Computed values

compound & symmetry & case & theory & computed band gap [eV] & lab value \\
\hline
Mg$_7$S$_2$Se$_2$Te$_3$ & R3m, #160 & - & HSE06 hybrid DFT & 2.34 & - \\
AlAsSiS & P3m1, #156 & +0.5% (0001) biaxial strain & r²SCAN+D3(BJ) & 1.33 & - \\
K$_2$PtF$_6$ & P$\bar{3}$m1, #164 & - & r2SCAN meta-GGA & 3.02 & - \\
Li$_3$AsO$_4$ & P$\bar{4}$3n, #218 & +3% (001) biaxial strain & LAK & 4.91 & - \\
Ru$_7$Ir & P4/mmm, #123 & - & DFT (PBEsol) & 0.00 & - \\
Ag$_2$CoAl$_3$ & P4/mmm, #123 & - & SCAN+rVV10 & 0.00 & - \\
Co$_3$Au$_3$Sn$_2$ & Pm, #6 & - & PBEsol+DMFT & 0.00 & - \\
C22H14N2 & P21/c & at 2 GPa & rVV10 & 1.93 & - \\
Sr$_4$GeSeI$_2$ & P2/m, #10 & - & r2SCAN meta-GGA & 0.36 & - \\
Li$_2$LaSbTe$_3$S & Pm, #6 & - & evGW@r²SCAN & 1.71 & - \\
Sn$_6$H$_{12}$N$_3$OP & R3m, #160 & - & rVV10 & 1.93 & - \\
Sc$_2$MnTiO$_6$ & R3, #146 & - & HSE06 hybrid DFT & 3.38 & - \\
Nb & Cccm, #66 & - & LDA (VWN) & 0.00 & Nb (phase not stated): band gap 0 eV (a metal, no gap) \\
InTi4NiSe8 & F-43m & - & optB88-vdW & 0.00 & - \\
cubic perovskite SrFeO$_3$ & - & +2% (111) biaxial strain & HSE06 hybrid DFT & 0.00 & SrFeO3 (Pm-3m): band gap 0.0 eV (film, ellipsometry) \\
Ba$_2$SeH$_2$ & I4/mmm, #139 & uniaxial strain ε = +1.6% along [100] & ωB97X & 7.57 & - \\
Co4CuIn & F-43m & spins parallel & DFT-LDA & 0.00 & - \\
BeHg$_3$S$_4$ & P$\bar{4}$3m, #215 & under 0.5 GPa & WC & 0.32 & - \\
V$_{11}$Fe & Immm, #71 & - & HSE06 hybrid DFT & 0.00 & - \\
OsS$_2$Br$_{12}$ & C2/m, #12 & - & HSE06 hybrid DFT & 1.26 & - \\
Rb2CrCl2Br2 & I4/mmm & spins ferromagnetic & r2SCAN meta-GGA & 0.00 & - \\
C$_{10}$H$_4$Br$_2$N$_4$S$_4$ & P2$_1$/c, #14 & under 4 GPa & DD-RSH-CAM & 2.50 & - \\
Be$_2$Cd$_3$SSe$_4$ & I$\bar{4}$m2, #119 & - & evGW@r²SCAN & 2.37 & - \\
CsTaF$_6$ & R$\bar{3}$m, #166 & - & DD-r²SCANH & 12.41 & - \\
GeIn2Te4 & I-4 & - & M06-2X & 3.04 & - \\
Nd$_2$Cu$_2$Cd & Immm, #71 & - & r2SCAN meta-GGA & 0.00 & - \\
Ti$_4$TaCrC$_4$ & P3m1, #156 & - & HISS & 0.00 & - \\
AgGaSe$_2$ & P$\bar{4}$m2, #115 & - & DFT (PBEsol) & 0.00 & AgGaSe2 (chalcopyrite, I-42d): band gap 1.82 eV \\
CrN2 & P63/mmc & - & MS2 & 0.51 & - \\
Lu$_2$GeBr$_2$ & P$\bar{3}$m1, #164 & - & r²SCAN+D3(BJ) & 0.28 & - \\
LaSc$_3$As$_4$Se$_4$ & Pm, #6 & +0.75% (010) biaxial strain & evGW0@r²SCAN & 0.41 & - \\
FePt$_2$Pd$_6$ & C2/m, #12 & applied [001]–[010] shear of +4.5% & r2SCAN meta-GGA & 0.00 & - \\